Computed values

When Li$_4$Cd$_2$CS$_2$ in P4/mmm is calculated with PET-MAD-S 1.6 (machine-learned potential) (remark: without LO-TO splitting), the highest-frequency Γ mode without LO–TO splitting is 490 cm-1.
When TaNbRu$_5$Co in Immm is calculated with MACE-MPA-0 (machine-learned potential) (remark: without LO-TO splitting), the highest-frequency Γ mode without LO–TO splitting is 214 cm-1.
When HfZrNi$_2$Si$_4$ in Pm is calculated with PET-OMat-S (machine-learned potential) (remark: without LO-TO splitting), the highest-frequency Γ mode without LO–TO splitting is 401 cm-1.
We ran LDA on CdZnTe2 in R3m (+2% biaxial strain in the (0001) plane) (remark: without LO-TO splitting) and found that its highest-frequency Γ mode without LO–TO splitting is 183 cm-1.
When ScZn$_4$ in I4/mmm is calculated with PET-MAD-S 1.6 (machine-learned potential) (remark: without LO-TO splitting), the highest-frequency Γ mode without LO–TO splitting is 275 cm-1.
We ran GGA-PBEsol on Sn4Ge9C3 in P3m1 (remark: without LO-TO splitting) and found that its highest-frequency Γ mode without LO–TO splitting is 610 cm-1.
When rock-salt lanthanum phosphide in Fm$\bar{3}$m is calculated with GGA-PBE (remark: without LO-TO splitting), the highest-frequency Γ mode without LO–TO splitting is 167 cm-1.
In experiments on PdO (P42/mmc), the highest zone-centre phonon is 651 cm⁻¹ (single crystal, polarized Raman scattering). When palladinite (palladium oxide) is calculated with PET-MAD-S 1.6+D3(BJ) (machine-learned potential) (remark: without LO-TO splitting), the highest-frequency Γ mode without LO–TO splitting is 651 cm-1.
We ran Stillinger-Weber (force field) on Hg$_6$SeS$_2$Te$_3$ in P31m (at the lattice parameters of Cd$_6$SeS$_2$Te$_3$) (remark: without LO-TO splitting) and found that its highest-frequency Γ mode without LO–TO splitting is 325 cm-1.
We ran PET-OMat-S (machine-learned potential) on Al$_5$N$_3$As$_2$ in I$\bar{4}$m2 (remark: without LO-TO splitting) and found that its highest-frequency Γ mode without LO–TO splitting is 577 cm-1.
When Cu$_2$CN$_2$ in I4/mmm (-1.5% isotropic strain within the (100) plane) is calculated with MACE-MPA-0 (machine-learned potential) (remark: without LO-TO splitting), the highest-frequency Γ mode without LO–TO splitting is 1930 cm-1.
We ran GGA-PBEsol on ordered Cd$_{0.5}$Zn$_{0.5}$Se in R3m (+4.5% isotropic strain within the (0001) plane) (remark: without LO-TO splitting) and found that its highest-frequency Γ mode without LO–TO splitting is 208 cm-1.
When WSnS4 in P-6m2 is calculated with PBE+D3(BJ) (remark: without LO-TO splitting), the highest-frequency Γ mode without LO–TO splitting is 402 cm-1.
We ran optB88-vdW on ordered Cd$_{0.5}$Hg$_{0.5}$Se in P3m1 (uniaxial strain ∥ [1$\bar{1}$00]: -2.4%) (remark: without LO-TO splitting) and found that its highest-frequency Γ mode without LO–TO splitting is 173 cm-1.
We ran MACE-MPA-0 (machine-learned potential) on Na$_2$InSn in P6$_3$/mmc (remark: without LO-TO splitting) and found that its highest-frequency Γ mode without LO–TO splitting is 157 cm-1.
Experimentally, Si0.5Ge0.5 (diamond-type random alloy, Fd-3m) has a highest zone-centre phonon of 490 cm⁻¹ (film, 300 K, Raman scattering). We ran GGA-PBEsol on SiGe in F-43m (on the lattice of SiSn) (remark: without LO-TO splitting) and found that its highest-frequency Γ mode without LO–TO splitting is 304 cm-1.